First-principles data

Calculations on zircon-type LuPO4 in I41/amd with revPBE yield a heat of formation of -2.79 eV atom⁻¹. Experimentally, it has a formation enthalpy of -1956 kJ/mol (powder, 298.15 K, oxide-melt solution calorimetry).
Calculations on B19 PtTi with vdW-DF2 yield a length of lattice vector a of 4.761 Å, a lattice constant b of 2.844 Å and a lattice parameter c of 4.987 Å. Experimentally, PtTi (Pmma) has a = 4.592, b = 2.761, c = 4.838 Å (powder, on the paper's own axes).
With PET-MAD (a learned potential that was trained on r2SCAN), at its own relaxed structure and not DFT's, we obtain for rocksalt NSc in Fm-3m, no. 225 a volume per atom of 11.2 Å³/atom. Measurements on NSc (Fm-3m) find a volume of 11.39 Å³/atom (diffraction).
With DFT-r2SCAN, we obtain for rutile-type F2Mn a heat of formation of -2.91 eV atom⁻¹. Experiment gives F2Mn (P42/mnm) a formation enthalpy of -190 kcal/mol (298 K).
With PBE+U, we obtain for scheelite-type O4SrW (remark: the highest polar mode's) a TO phonon frequency at Γ of 776 cm-1.
Calculations on rock-salt CaO in Fm-3m with LAK yield a volume per atom of 14.0 Å³/atom. When CaO (Fm-3m) is measured, the volume is 13.94 Å³/atom (298 K, diffraction).
With DFT-PBEsol, we obtain for D024 Ni3Ti a volume per atom of 11.3 Å³/atom. Experimentally, Ni3Ti (P63/mmc) has a volume of 11.67 Å³/atom (diffraction).
With r2SCAN+D3, we obtain for KCN in Pmmn (remark: in the model cell's axes, which needn't be the real crystal's) an elastic stiffness coefficient c11 of 29.0 GPa, an elastic stiffness coefficient c12 of 3.4 GPa, an elastic stiffness coefficient c13 of 22.4 GPa, an elastic stiffness coefficient c33 of 42.5 GPa, an elastic stiffness coefficient c44 of 3.2 GPa and an elastic stiffness coefficient c66 of 4.2 GPa.
With DFT (LDA), we obtain for hexagonal As2In2Sr in P63/mmc, no. 194 a B_0 of 54 GPa.
Calculations on CsCl-type HfRh with HSE06+D3 yield a spin contribution to the Rh magnetic moment of 0.29 μB.
Calculations on skutterudite P12PrRu4 with r2SCAN+D4 yield an elastic stiffness coefficient c33 of 326 GPa, an elastic stiffness coefficient c44 of 114 GPa and an elastic stiffness coefficient c66 of 114 GPa.
Calculations on spinel Fe2MnO4 with DFT-HSE06 yield a static dielectric constant ε_0 of 18.0. Experimentally, it has a static permittivity of 9.3 (polycrystal, 298 K).